Computed values

## cubic FeIn in Pm3̄m
PBEsol results
cell volume per atom: 15.4 A^3/atom

## Ba2LaBiO6 in C2/m, -1.5% uniaxial strain along [010]
r2SCAN results
cell volume per atom: 16.9 A^3/atom

## tetragonal Ta₂Ti₂Ru in I4/mmm
MACE-MPA-0 (machine-learned potential) results
cell volume per atom: 16.7 A^3/atom

## wurtzite CdSe
mBEEF results
cell volume per atom: 29.3 A^3/atom
lab value: volume = 28.05 Å³/atom (diffraction)

## CuHg2AlSe2S2 in Fmm2
PBEsol results
cell volume per atom: 23.0 A^3/atom

## tetragonal BaCdIn₃ in I4̄m2, +1% strain applied along the [100] axis
PET-MAD-S 1.6 (machine-learned potential) results
cell volume per atom: 29.5 A^3/atom

## Ca4TeSe3 in Pm-3m
AM05 results
cell volume per atom: 27.0 A^3/atom

## monoclinic TiZr₅ in C2/m
PET-OMat-S (machine-learned potential) results
cell volume per atom: 22.0 A^3/atom

## Nb2CSi in Imm2
r2SCAN results
cell volume per atom: 13.2 A^3/atom

## hexagonal ZrCuIn in P6₃mc
HSEsol results
cell volume per atom: 18.5 A^3/atom

## rhombohedral ordered SnS₀.₅Te₀.₅ in R3̄m
PBEsol results
cell volume per atom: 27.1 A^3/atom

## monoclinic ordered Ga₀.₂₅Al₀.₇₅As₀.₅Sb₀.₅ in Cm
PBEsol+D3(BJ) results
cell volume per atom: 25.1 A^3/atom